DFT results

1. BaSn₅ (#191), (112̄0) surface plane, film 10.7 angstroms in thickness: GGA-PBEsol surface energy 0.47 J/m²
2. moganite (SiO₂), (001) surface plane, film 13.7 angstroms in thickness: TPSS (remark: doubtful: it includes the strain energy of another functional's geometry) surface energy 2.20 J/m²; vs expt.: SiO2 (phase not stated): mean surface energy 0.287 J/m²
3. vulcanite (CuTe) (Pmmn), sheet, 2 layers: PBEsol+D3(BJ) work function φ 4.40 eV
4. 3R-MoS2 (R3m), sheet, 2 layers: HSE06@PBE (remark: doubtful) ionisation energy 5.62 eV; vs expt.: MoS2 (2H monolayer, P63/mmc): ionisation energy 6.02 eV (monolayer, UPS)
5. Co₂ZrSi₂ (#139): BLYP DOS within ~0.4 eV of EF 0.562 states/eV per atom
6. GeSi₇ (#38), Bi(Ge), 1/4 substitution: LDA computed E_gap (HOMO-LUMO) 0.000 eV
7. Nb2O5 (P21/m), sheet, 1 layer: GGA-PBE (remark: doubtful) hole effective mass mh* harmonically averaged over directions 1.573 m₀
8. rock salt ScN, (001) surface plane, film 11.2 angstroms in thickness: r²SCAN electron affinity χ 3.34 eV
9. TiHfCN (#160), neutral V(N), 28 atoms per supercell, pure elements as reference: PET-MAD-S 1.6 (machine-learned potential) energy of formation 3.51 eV
10. H₄MnO₂Cl₂ (#12), Al(Mn), 1/4 substitution: r²SCAN (remark: not the ground state) net spin magnetization integrated over the cell 14 μB, largest on-site spin moment 3.929 μB
11. Ga3Al3As5Sb (P3m1), neutral Ga-on-Al antisite (site 1 of 3), 36-atom cell: GGA-PBE average outward displacement of the defect's nearest neighbors 0.013 Å, maximum atomic displacement in the host lattice 0.019 Å
12. V₂CN (#123), (110) surface plane, film 6.2 angstroms in thickness: GGA-PBE surface energy 1.18 J/m²
13. Ta₃WMo₂ (#38), (010) surface plane, film 4.8 angstroms in thickness: r²SCAN work function φ 3.82 eV
14. TiNb₂MoN₄ (#187), (112̄0) surface plane, film 5.8 angstroms in thickness: GGA-PBEsol computed band gap Eg 0.00 eV
15. Mg₂CdZn₃O₆ (#146): RPBE V/N 13.4 Å3/atom
16. β-InSe, two-dimensional structure, 1 ML: LDA ionisation energy 6.11 eV
17. LaYCu₂Sb₄ (#99), Zr(La), 1/4 substitution: GGA-PBEsol substitution energy 1.67 eV
18. Ir2Pd3 (Immm), (001) surface, 20.3 Å film: GGA-PBE DOS within ~0.2 eV of EF 1.427 states/eV per atom
19. Zn₃SiGe₂N₆ (#12): GGA-PBEsol average distance between Si and its 6 nearest neighbours 1.936 Å, average distance between Ge and its 6 nearest neighbours 2.023 Å
20. Pb₆SeSTe₄ (#65): GGA-PBEsol V/N 31.4 Å3/atom
21. In₂GaAs₃, (112̄0)-oriented film, approx. thickness: 11 Å, orientation: {110} (parent cubic basis): r2SCAN+D4 ionisation energy 5.22 eV
22. BaSr₃S₄ (#221): PBE+D3 (remark: doubtful) bulk elastic modulus 51 GPa
23. rock salt InN, (001) surface plane, film 11.6 angstroms in thickness: SevenNet-l3i5 (machine-learned potential) surface energy 0.63 J/m²
24. SnZrS₂Se₂ (#156): r2SCAN+D3(BJ) a-axis lattice constant 3.738 Å, c 12.07 Å
25. HfVTe4 (P2/m), sheet, 2 layers: GGA-PBE magnetic moment 0.23 μB/atom
26. Tl₃AsS₃ (#160): GGA-PBEsol mass density 7.284 g cm⁻³, mean nearest-neighbour (NN) spacing 2.587 Å, a-axis lattice constant 9.434 Å, c 6.959 Å, average nearest-neighbor distance for sulfur atoms 2.274 Å; vs expt.: density 7.18 g/cm³ (ellisite, calculated from X-ray cell), a = 9.571, c = 6.989 Å (single crystal, single-crystal diffraction)
27. CuPt-ordered Ga2PAs (R3m), (11-20) surface, 3.9 Å film: GLLB-SC computed lowest direct band-gap energy E_dir 2.950 eV; vs expt.: GaP0.5As0.5 (alloy, F-43m): smallest direct gap 2.04 eV (polycrystal, 1e+17 carriers per cm³, 300 K, electroreflectance)
28. TiCrAlC (#164), (101̄0) surface plane, film 12.8 angstroms in thickness: GGA-PBE (remark: doubtful) surface energy 2.73 J/m²
29. TiSiO₄ (#13): GGA-PBE (remark: doubtful: it includes the strain energy of another functional's geometry) formation energy per atom -2.75 eV/atom
30. YAlO₃ (#167), (112̄0) surface plane, film 10.5 angstroms in thickness: GGA-PBEsol ionisation energy 6.59 eV
31. Si₂GeSn (#160), (112̄0) surface plane, slab thickness 8.2 Å, H-passivated: GGA-PBE electron affinity χ 3.36 eV
32. Au2P3 (C2/m): GGA-PBEsol V/N 18.8 Å3/atom; vs expt.: volume 18.77 Å³/atom (diffraction)